Calculated properties

At the HSE level, V2GeO [R3m, #160] (remark: doubtful: the cell isn't fully relaxed) shows a lowest Γ-point phonon frequency excluding acoustic modes (imaginary reported as negative) of 68.92 cm^-1. According to PET-OMAD-S+D3(BJ) (machine-learned potential), BeGePAs [Cc] has a G_Hill of 53.85 GPa, a modulus of elasticity (Hill average) of 133.0 GPa, a Poisson's ratio from the Hill-averaged bulk and shear moduli of 0.235, a polycrystalline longitudinal sound velocity of 5.958 km/s, a speed of sound (shear waves, polycrystal) of 3.508 km/s and a Debye characteristic temperature from elastic data of 443.3 K. According to GW (G0W0 from HSE06), CuPt-ordered GaAlAs2 [R3m] (+1.5% biaxial strain in the (0001) plane, other dimensions held) has a calculated band-gap energy of 1.78 eV. At the PET-MAD-S 1.6 (machine-learned potential) level, ordered In0.5Al0.5P0.25Sb0.75 [P3m1, #156] (on the lattice of In2Ga2PSb3) shows a lowest Γ-point phonon frequency excluding acoustic modes (imaginary reported as negative) of 31.34 cm^-1. According to HISS, ordered Sn0.4Si0.2Ge0.4 [R3m, #160] has an average DOS within approximately ±0.2 eV of the Fermi level of 0.028 states/eV per atom. At the DFT-LDA level, YVO4 [Cmcm] shows an atomic volume of 14.1 Å³/atom. In experiments on YVO4 (I41/amd), the volume is 13.28 Å³/atom (diffraction). According to r²SCAN, 2H-Si (-1% uniaxial strain along [0001]) has an average lateral strain of 0.143 %. According to HSEsol, D022 Ni3V [I4/mmm, #139] (+1.5% biaxial strain in the (001) plane) has a calculated band-gap energy of 0.00 eV.